Computed values

crystal, space group, system, method, remark, result, experiment
CuGa5, I4/mcm, "Ni substituting for Cu, 1/4 substitution", v2-sregTM, -, electronic density of states near the Fermi level (within about 0.4 eV) 0.275 states/eV per atom, -
D03 Fe3Ga, Fm-3m, "Si substituting for Fe (next to 8 Fe), 16.7% Si-doped", AM05, -, electronic density of states near the Fermi level (within about 0.4 eV) 0.924 states/eV per atom; spin polarisation near the Fermi level 17.61 %; net spin magnetic moment per cell 2.691 μ_B; highest spin moment of any atom 2.279 μ_B, -
ZnNbF6, P312, "neutral native Nb interstitial, supercell size: 24 atoms", HSE06, "doubtful: the run may have ended in a false, metastable or unconverged electronic or spin state", electronic density of states near the Fermi level (within about 0.4 eV) 0.268 states/eV per atom, -
SrFeCr2O8, P-3, "N substituting for O (1-fold site), 1/24 substitution", r2SCAN, -, electronic density of states near the Fermi level (within about 0.4 eV) 0.184 states/eV per atom; spin polarisation near the Fermi level -98.46 %; net spin magnetic moment per cell 13 μ_B; highest spin moment of any atom 3.777 μ_B, -
Hf5Pt3, I4/mcm, "neutral vacant Hf site (4-fold site), supercell size: 32 atoms", r2SCAN, -, electronic density of states near the Fermi level (within about 0.4 eV) 0.935 states/eV per atom, -
Y3LuSc4In4O2, Amm2, -, PBEsol, doubtful: it relaxed to a cell whose proportions differ from the given one's by over 8%, electronic density of states near the Fermi level (within about 0.4 eV) 0.569 states/eV per atom; enthalpy of mixing ΔH_mix from the I4/mmm end members Y2Sc2In2O and Lu2Sc2In2O 1.027 meV per atom, -
A15 Nb3Au, -, "vanadium substituting for Nb, 8.33% V-doped", r2SCAN+D3(BJ), -, electronic density of states near the Fermi level (within about 0.4 eV) 1.044 states/eV per atom; spin polarisation near the Fermi level 8.85 %; net spin magnetic moment per cell 3.82 μ_B; highest spin moment of any atom 1.621 μ_B, -
AuCuSi2, P2/m, -, HSE06, -, electronic density of states near the Fermi level (within about 0.4 eV) 0.119 states/eV per atom, -
Sb2AsS2, C2/m, "Ga substituting for As, 1 in 6", rVV10, -, electronic density of states near the Fermi level (within about 0.4 eV) 0.058 states/eV per atom, -
Au10Zn2Bi, P-1, "neutral vacant Au site (14-fold site), supercell size: 26 atoms", r2SCAN, -, electronic density of states near the Fermi level (within about 0.4 eV) 0.316 states/eV per atom, -
ZrTaV4, F-43m, -, r2SCAN+rVV10, -, electronic density of states near the Fermi level (within about 0.4 eV) 1.625 states/eV per atom, -
Al2C, P63/mmc, -, SCAN+rVV10, -, electronic density of states near the Fermi level (within about 0.4 eV) 0.047 states/eV per atom, -
ScCo2In, P4/mmm, -, BEEF-vdW, -, electronic density of states near the Fermi level (within about 0.4 eV) 0.516 states/eV per atom, -
SrPdNiZn, R3m, -, optPBE-vdW, -, electronic density of states near the Fermi level (within about 0.4 eV) 0.517 states/eV per atom, -
Y3Cu4Ge4, Immm, -, r2SCAN, -, electronic density of states near the Fermi level (within about 0.4 eV) 0.217 states/eV per atom, -
Ba4PdAg3, Pmm2, -, rev-vdW-DF2, -, electronic density of states near the Fermi level (within about 0.4 eV) 0.666 states/eV per atom, -
Hf2Ir5Pt, Pbam, "neutral vacant Ir site (site 1 of 3), supercell size: 32 atoms", MS-PBEl, -, electronic density of states near the Fermi level (within about 0.4 eV) 0.672 states/eV per atom, -
Nb2Pt3, C2/m, -, N12, -, electronic density of states near the Fermi level (within about 0.4 eV) 0.668 states/eV per atom, -
Hf3Rh2Co, P4/mmm, -, HISS, "doubtful: a missing or small moment may come from starting with too little spin, or none", electronic density of states near the Fermi level (within about 0.4 eV) 0.622 states/eV per atom, -
Pd3In7, Im-3m, "Bi substituting for Pd, 1/12 substitution", vdW-DF2, -, electronic density of states near the Fermi level (within about 0.4 eV) 0.409 states/eV per atom, -
V2WB6, P6/mmm, "Mo substituting for vanadium, 1/6 substitution", SCAN, -, electronic density of states near the Fermi level (within about 0.4 eV) 0.425 states/eV per atom, -
ScHfZr6, P-6m2, -, MS-PBEl, -, electronic density of states near the Fermi level (within about 0.4 eV) 0.917 states/eV per atom, -
MnPt14Pd, P4/mmm, "neutral vacant Pt site (site 4 of 5), supercell size: 32 atoms", BEEF-vdW, -, electronic density of states near the Fermi level (within about 0.4 eV) 1.328 states/eV per atom; spin polarisation near the Fermi level 7.93 %; highest spin moment of any atom 3.834 μ_B, -
Co2AlGe, P4/mmm, -, TM, -, electronic density of states near the Fermi level (within about 0.4 eV) 0.512 states/eV per atom, -
ZrNb3C3, R3m, -, rMS-RPBEl, -, electronic density of states near the Fermi level (within about 0.4 eV) 0.540 states/eV per atom, -
Ti6N5, C2/m, "neutral N interstitial, 33-atom cell", MVS, -, electronic density of states near the Fermi level (within about 0.4 eV) 0.411 states/eV per atom, -
L12 CrPt3, Pm-3m, -, OFR2, -, electronic density of states near the Fermi level (within about 0.4 eV) 1.121 states/eV per atom; spin polarisation near the Fermi level 54.67 %; highest spin moment of any atom 2.917 μ_B, "ordered moment 2.88 μB (for Cr, polarized neutron diffraction)"
ScNbFeSi2, C2/m, -, HISS+SOC, -, electronic density of states near the Fermi level (within about 0.4 eV) 0.441 states/eV per atom, -
Mg5AuZn2, I4/mcm, "Hg substituting for Au, 25% Hg-doped", HSE06, -, electronic density of states near the Fermi level (within about 0.4 eV) 0.288 states/eV per atom, -
ordered W0.5Mo0.5Ru3, P-3m1, "neutral Mo-on-Ru antisite (next to 3 Mo, 8 Ru and 1 W), supercell size: 48 atoms", PBEsol, -, electronic density of states near the Fermi level (within about 0.4 eV) 0.970 states/eV per atom, -
ordered Ta2W2.5Mo0.5, P4/mmm, -, vdW-DF-cx, -, electronic density of states near the Fermi level (within about 0.4 eV) 0.580 states/eV per atom, -
TaWSi4, C2/m, "neutral vacant Si site (next to 5 Si, 2 Ta and 3 W), supercell size: 36 atoms", PBEsol, -, electronic density of states near the Fermi level (within about 0.4 eV) 0.328 states/eV per atom, -